## alpha-BaZn2As2 in Pnma
r2SCAN+rVV10 results
magnetization M: 0.00 Bohr magnetons per atom

## Li2CdSe2 (lithium cadmium selenide) in P-4m2, #115
GW (G0W0 from r2SCAN) results
calculated bandgap: 3.13 eV

## SnS:Na,Pb ([Na] = 10^20 cm⁻³, [Pb] = 10^19.4 cm⁻³) grown at 300 °C with anion share 1
VASP (PBEsol with hybrid band edges) results
remark: in holes, at the solubility limit
base-10 logarithm of the doping limit per cm³: 19.71

## Pb2LaF7 (lead lanthanum fluoride) in I4/m, #87, spin polarization neglected
r2SCAN results
enthalpy of formation: -3.32 eV per atom

## Ti–Si(110) contact with 3 ML of MgS inserted at the interface
PBEsol results
log10 of the midgap density of states: 12.85 per eV and cm²
work of separation per unit area: 1.45 J m⁻²

## high-pressure delta-V2O5
HSE06 results
calculated minimum vertical gap between the valence and conduction bands: 2.81 eV
expt.: V2O5 (Pmmn): smallest direct gap = 2.3 eV (powder, diffuse reflectance)

## As- and Cl-doped CdTe (N_As = 10^17.3 cm⁻³, N_Cl = 10^16.8 cm⁻³, T_growth = 400 °C, anion share = 0.2)
Our DFT code (r2SCAN) results
remark: in holes, at the solubility limit
base-10 logarithm of the doping limit per cm³: 18.59

## Pd on Pd(100), at 600 K and 50 ML/s
VASP (PBE) results
terrace diffusion barrier: 0.737 eV
decimal logarithm of the island density per square centimetre: 12.61
uncovered fraction of the seed surface after depositing 1 ML: 23.5 %
atoms incorporated in the seed via site exchange: 0.0 %

## NaRuAs in P4/nmm
r2SCAN+rVV10 results
magnetization M: 0.00 Bohr magnetons per atom

## KLaF4 (potassium lanthanum fluoride) in I4_1/amd, #141
r2SCAN results
volume: 17.0 Å3/atom

## 20 um 2H-Al3GaN4 with 4E15/cm3 doping
PBE bands corrected to HSE06 with PBE electron-phonon scattering, in energy-diffusion and device equations results
voltage at breakdown: 8180 V
critical electric field strength Ecr: 4.95 MV/cm

## LiPa9 in C2/m, (001) surface
r2SCAN results
γ_surf: 0.41 J m⁻²

## Li2SrO2 in P-3m1
r2SCAN results
rigidity modulus: 57 GPa
E-modulus: 141 GPa

## AlMoReO8 (aluminum molybdenum rhenium oxide) in P2_1/m, #11
r2SCAN results
magnetization M: 0.00 Bohr magnetons per atom

## Bi2Si3As2O12 in I2_13, #199
r2SCAN results
calculated density: 5.19 g cm⁻³
energy of cohesion: 5.19 eV per atom

## TlTmS2 (thallium thulium sulfide) in R-3m, #166
r2SCAN results
area-weighted mean surface energy from the Wulff construction: 0.31 J m⁻²
Wulff area fraction of the main facet family: 51 %
Wulff shape flatness: 2.6
elongation of the Wulff shape: 1
sphericity of the Wulff shape: 0.75
energy of formation for a particle 5 nanometres in size: -1.655 eV per atom

## Rb2BaH4 (rubidium barium hydride) in I-42d, #122
r2SCAN+rVV10 results
magnetization M: 0.00 Bohr magnetons per atom

## Sr2YO6As in Cmc2_1, #36
PBE results
calculated bandgap: 2.62 eV

## CuSnF6 in P-1
r2SCAN results
calculated minimum vertical gap between the valence and conduction bands: 1.22 eV

## BaUO4 in I41/a, (110) surface
r2SCAN+rVV10 results
remark: perhaps lowered by a distortion
γ_surf: 0.36 J m⁻²

## RbKCuP (rubidium potassium copper phosphide) in Pbcm, #57, (1 0 0)-oriented surface
HSE06, with the vacuum from r2SCAN+rVV10 results
HSE06 ionization potential of the most stable surface: 1.46 eV
electron affinity χ calculated with HSE06: -0.47 eV

## H|Si2Ge4|H at −2.8% strain with 8×10¹² holes per cm²
r2SCAN results
Stark shift of Eg: -204 meV

## intermetallic IrInSn in P4/nmm, #129
r2SCAN results
enthalpy of formation: -0.29 eV per atom

## RaBeSe2 (radium beryllium selenide) in C2/c, #15
HSE06 results
calculated minimum vertical gap between the valence and conduction bands: 3.47 eV